compound	symmetry	system	functional	remark	highest phonon wavenumber at q = 0 (without LO–TO splitting) [1/cm]	observed
Sr2ZnGa3Al4	P-4m2	-	PET-OMAD-S (machine-learned potential)	without LO-TO splitting	307	-
ordered AlAs0.75Sb0.25	Amm2	-	PBEsol	without LO-TO splitting	370	-
Al2S3	Pbcn	on the lattice of Ga2S3	MACE-MPA-0 (machine-learned potential)	doubtful: it relaxed to a cell whose proportions differ from the given one's by over 8%; without LO-TO splitting	431	-
MgHfPd	P4/nmm	-	SevenNet-l3i5 (machine-learned potential)	without LO-TO splitting	241	-
Sn2CSi5	P-42m	-	HISS	without LO-TO splitting	595	-
Zn4SnSiO8	F-43m	-	rigid-ion Morse (force field)	without LO-TO splitting	918	-
BaCaPdCd	R3m	-	HSE06	without LO-TO splitting	191	-
Cd3Se2Te	P3m1	+3% biaxial strain in the (0001) plane	SevenNet-0 (machine-learned potential)	without LO-TO splitting	166	-
Co2NiSi3	C2/m	-	r²SCAN	without LO-TO splitting	427	-
SrCaMgAsSb	Cmc21	-	PET-OMAD-S (machine-learned potential)	without LO-TO splitting	269	-
Cu2ZnSiSe2Te2	Fmm2	+1% uniaxial strain along [001]	PBEsol	without LO-TO splitting	367	-
AgInSnTe3Se	P1	-	r²SCAN	without LO-TO splitting	211	-
zinc-blende ZnO	-	-	Tersoff (force field)	without LO-TO splitting	661	ZnO (P63mc): highest zone-centre phonon = 551.7 cm⁻¹ (single crystal, 10 K, inelastic neutron scattering)
NbCo2B4	Immm	-	PBEsol	without LO-TO splitting	820	-
Na3PS4	Pmn21	-	PBEsol	without LO-TO splitting	555	Na3PS4 (P-421c): highest zone-centre phonon = 570 cm⁻¹ (powder, 100 K, Raman)
RbAgSiF6	P312	-	PET-MAD-S 1.6 (machine-learned potential)	without LO-TO splitting	695	-
ordered Ba0.5Ca1.5Zn	P4mm	on the lattice of BaSr3Zn2	r²SCAN	without LO-TO splitting	137	-
beta-Sn	I41/amd	-	SevenNet-l3i5 (machine-learned potential)	without LO-TO splitting	106	highest zone-centre phonon = 126.6 cm⁻¹ (β-Sn, Γ5 mode, zero-pressure value of fit to pressure data, Raman spectroscopy)
In2SbAsS6	Pmn21	-	r²SCAN	without LO-TO splitting	380	-
FrNiH	Cmcm	-	HSE06	without LO-TO splitting	1558	-
SrRhGa6	P4/mmm	-	PBEsol	without LO-TO splitting	238	-
YAu	Cmcm	on the lattice of YPd	r²SCAN	without LO-TO splitting	187	-
Pb5SnTe6	C2/m	-	PBEsol	without LO-TO splitting	107	-
ZrPtAg	I4mm	-	r²SCAN	without LO-TO splitting	207	-